Computed values

Within GGA-PBEsol, Nb6GeSb in P-4m2, tetragonal ((2,2) superlattice) is found to have a bulk modulus K of 189 GPa.

MgLaNdCoCd in Pmmm, orthorhombic ((1,1) superlattice) was studied in PET-OMat-S (machine-learned potential), where its bulk modulus K equals 42 GPa.

Within SevenNet-0 (machine-learned potential), W2IrPt in P2/m, monoclinic ((2,2) superlattice) is found to have a bulk modulus K of 335 GPa.

MnPtNi6 in P4/mmm, tetragonal ((1,1) superlattice) was studied in PET-OMat-S (machine-learned potential), where its bulk modulus K equals 183 GPa.

Experiment gives Bi2O3 (alpha, monoclinic, P21/c) a bulk modulus of 85.4 GPa (powder, 300 K, high-pressure synchrotron XRD). Bi2O3 in P-3m1, trigonal was studied in r²SCAN, where its bulk modulus K equals 128 GPa.

Within PET-OMat-S (machine-learned potential), MgCoNiIn in F-43m, cubic is found to have a bulk modulus K of 112 GPa.

Within PET-MAD-S 1.6 (machine-learned potential), MoWAg2CuAl3 in Pm, monoclinic ((2,2) superlattice) is found to have a bulk modulus K of 159 GPa.

Fe3Co3Ni2 in P2/c, monoclinic ((2,2) superlattice) was studied in PET-OMat-S (machine-learned potential), where its bulk modulus K equals 168 GPa.

Within GGA-PBEsol, Fe2Co4ZnSi in P4/nmm, tetragonal ((2,2) superlattice) is found to have a bulk modulus K of 223 GPa.

LiCo2Si in Fm-3m, cubic was studied in GGA-PBEsol, where its bulk modulus K equals 191 GPa.

Zr2PdAuGa2 in P-3m1, trigonal ((2,2) superlattice) was studied in GGA-PBEsol, where its bulk modulus K equals 140 GPa.

Rb2SrCaAs2 in P-4m2, tetragonal was studied in GGA-PBEsol, where its bulk modulus K equals 21 GPa.